First-principles data

## Cd1 Lu2 Mg1 Ni1 (space group Amm2, #38)
r²SCAN results
D_calc: 8.34 g/cm^3
formation energy with respect to competing phases: 26 meV per atom
crystal binding energy relative to isolated atoms: 3.51 eV per atom
electronic DOS g(EF): 0.51 per eV per atom

## Si1 Te1 Th1 (space group P-3m1, #164)
r2SCAN+rVV10 results
E_form: -0.99 eV per atom

## Cr1 O5 Zr1 (space group P4/n, #85), (001) surface, non-spin-polarized
r2SCAN+rVV10 results
surface energy σ: 0.92 J/m2

## Sc3IrGa3Ge2 (space group Pm)
r²SCAN results
V/N: 17.3 Å³ per atom

## C1 In1 Mn3 (space group Pm-3m, #221), (100) surface
PET-MAD, on structures that it relaxed and DFT didn't results
remark: on the Mn2C side of (100), nearest to Mn
energy barrier for H2(ads) dissociation from a machine learning force field (MLFF), with structures optimised by the same model: 0.05 eV
ETS for H2 dissociation (relaxed and evaluated with an ML potential): -0.56 eV
dissociative adsorption energy of H2 with fragments on neighboring sites, relaxed and evaluated with a machine-learned potential: -1.35 eV

## Ho3NiBi3 (space group I-4m2)
r²SCAN results
V/N: 27.3 Å³ per atom

## 55 nm Si with [As] = 3×10²⁰ cm⁻³ on a background of [B] = 5×10¹⁸ cm⁻³ (anneal: 1250 °C, 0.005 s, interstitial multiplier 5)
VASP (r2SCAN) with the Fermi model results
dopant drive-in: 8.60 nm
resistance per square: 106 Ω/sq
dopant roll-off at the junction: 1.74 nm/decade
surface active concentration C_act: 22.2 10¹⁹ cm⁻³

## H2 La2 Ru3 Sc2 (space group I4/mmm, #139)
r²SCAN results
E_form: -0.41 eV per atom

## Ne1 S2 W1 (space group P-6m2, #187)
r2SCAN+D4 results
D_calc: 5.76 g/cm^3
formation energy with respect to competing phases: 25 meV per atom

## Hf2 Hg1 (space group I4/mmm, #139)
r2SCAN+rVV10 results
calculated band gap Eg: 0.00 eV

## Au1 La1 Th1 (space group Pnma, #62)
r2SCAN+rVV10 results
calculated band gap Eg: 0.00 eV

## PbFCl-type bismuth oxybromide
G0W0 with the Wannier-Mott model (from r2SCAN) results
G0W0-BSE energy of the first direct exciton: 3.83 eV

## Ca2Sc2Ru3H2 (space group I4/mmm)
r²SCAN results
D_calc: 5.71 g/cm^3
formation energy with respect to competing phases: 117 meV per atom
crystal binding energy relative to isolated atoms: 4.35 eV per atom
electronic DOS g(EF): 0.37 per eV per atom

## Co1 Ga8 Hf2 (space group P4/mmm, #123), interstitial H (H_i)
r²SCAN results
binding energy Eb of one inserted H atom: -0.89 eV
relaxation volume Ω_rel of an interstitial hydrogen atom: 2.7 Å^3
change in total magnetization of the cell upon insertion of one H atom: 0.00 μ_B

## In1 P1 Pt5 (space group P4/mmm, #123), (001) surface
r²SCAN results
surface energy σ: 1.40 J/m2

## Al1 La2 Ru2 (space group Immm, #71)
r²SCAN results
net magnetic moment μ: 0.00 μB/atom

## boron-doped Si–5% Ge alloy grown at 900 °C with a dopant concentration of 10^18.5 cm⁻³
VASP (PBEsol with hybrid band edges) results
log10 of the free hole concentration p in cm⁻³: 18.50
log10 of the solubility limit in cm⁻³: 19.35
supersaturation expressed as a chemical potential difference: -0.319 eV

## LaSi (space group Cmcm)
r²SCAN results
V/N: 25.9 Å³ per atom
lab value: LaSi (Pnma): volume 25.16 Å³/atom (diffraction)

## Al12 Mo1 (space group Im-3, #204)
r²SCAN results
E_form: -0.11 eV per atom

## Au5 Ba1 (space group P6/mmm, #191), compare: elements
LDA results
volume V calculated within the local density approximation (LDA): 20.74 Å³ per atom
E_form calculated within the LDA: -0.452 eV per atom
lab value: volume 21.23 Å³/atom (diffraction)

## Ba3SrO4 (space group Pm-3m)
HSE results
calculated band gap Eg: 3.46 eV

## Tl2PdCl3F (space group Amm2), (120) surface
HSE06, with the vacuum from r2SCAN+rVV10 results
ionisation energy calculated with HSE06: 6.35 eV
EA (HSE06): 4.32 eV

## lithium scandate (LiScO2) (space group I41/amd, #141), ion: Li, by: vacancy, directions: 3
rev-vdW-DF2 (on a learned potential's structures, which DFT didn't relax again where its forces were small, with any size correction from that potential's own relaxations) results
activation barrier for lithium vacancy migration in three dimensions: 0.79 eV

## Ta (space group Im-3m), (310) surface
r²SCAN results
surface energy σ: 2.75 J/m2
lab value: Ta (bcc, Im-3m): mean surface energy 2.8 J/m²